Simulation summary

When B2AsN [P-4m2, #115] is calculated with GFN1-xTB (tight binding), the conduction-band effective mass is 0.43 m_0.

When KNbO2 (potassium niobium oxide) [P6_3/mmc, #194] is calculated with WC, the conduction-band effective mass is 0.67 m_0.

We ran DFT-PBE on BaSr3Cl8 [Pm-3m] and found that its conduction-band effective mass is 0.35 m_0.

We ran DFT-PBEsol on rhombohedral sodium azide (+3% [11-20] uniaxial strain, lateral dimensions fixed) and found that its conduction-band effective mass is 1.46 m_0.

When CaAl2Si2-type BaMg2As2 is calculated with DFT-PBEsol, the conduction-band effective mass is 0.36 m_0.

When wulfenite (lead(II) molybdate) [I4_1/a, #88] is calculated with DFT-PBEsol, the conduction-band effective mass is 0.96 m_0.

When NaNCO [R3m, #160] (under biaxial strain of -1% in the (0001) plane) is calculated with DFT-PBEsol, the conduction-band effective mass is 0.65 m_0.

When KNa2CuO2 [I4mm] (at 12 GPa) is calculated with GLLB-SC, the conduction-band effective mass is 0.99 m_0.

When CaGeN2 [R-3m, #166] is calculated with DFT-PBEsol, the conduction-band effective mass is 0.29 m_0.

When GaAlO3 (gallium aluminum oxide) [R3m, #160] (under biaxial strain of -1% in the (0001) plane) is calculated with r2SCAN+D3(BJ), the conduction-band effective mass is 0.35 m_0.

We ran DFT (r2SCAN) on B2NP [P3m1] (+0.75% biaxial strain in the (0001) plane) and found that its conduction-band effective mass is 0.41 m_0.

When unstrained SiC (cubic, F-43m) is measured, the electron mass is 0.345 m_e (average mass at X valley). When 3C-SiC [F-43m] (+3% biaxial strain in the (110) plane) is calculated with DFT (LDA), the conduction-band effective mass is 0.29 m_0.

We ran r2SCAN+D3(BJ)-ATM on HfAlCN [P3m1, #156] and found that its conduction-band effective mass is 0.35 m_0.

Experimentally, unstrained BP (zincblende, F-43m) has an electron mass of 0.67 m_e (300 K). We ran WC on zinc-blende BP [F-43m] (-3% biaxial strain in the (111) plane) and found that its conduction-band effective mass is 0.34 m_0.

When InB3N4 [P-43m, #215] is calculated with DFT-PBEsol, the conduction-band effective mass is 0.92 m_0.

In experiments on unstrained CdTe (F-43m), the electron mass is 0.096 m_e (298 K, density-of-states). We ran DFT (r2SCAN) on zinc-blende CdTe [F-43m] (+3.6% biaxial strain in the (001) plane, other dimensions held) and found that its conduction-band effective mass is 0.08 m_0.

When Sr4Te3S [Pm-3m, #221] is calculated with DFT-PBEsol, the conduction-band effective mass is 0.34 m_0.

When Cs2SiF6 (caesium hexafluorosilicate) [Fm-3m, #225] is calculated with DFT-PBEsol, the conduction-band effective mass is 0.50 m_0.

When InGaP2 (alloy, F-43m) is measured, the electron mass is 0.092 m_e (film, optically detected cyclotron resonance). When CuAu-ordered InGaP2 [P-4m2] is calculated with PBE+D3(BJ), the conduction-band effective mass is 0.08 m_0.

When hexagonal trilithium phosphide [P6_3/mmc, #194] is calculated with DFT-PBEsol, the conduction-band effective mass is 0.29 m_0.

When HfSiC2 [P3m1, #156] (-2.4% [1-100] uniaxial strain) is calculated with DFT (r2SCAN), the conduction-band effective mass is 0.35 m_0.

We ran DFT-PBEsol on tetragonal perovskite lead titanium oxide (remark: doubtful) and found that its conduction-band effective mass is 0.84 m_0.

We ran DFT-PBEsol on CdBeSSe [P3m1, #156] and found that its conduction-band effective mass is 0.18 m_0.

We ran rev-vdW-DF2 on beta-cristobalite-type germanium oxide [I-42d, #122] and found that its conduction-band effective mass is 0.48 m_0.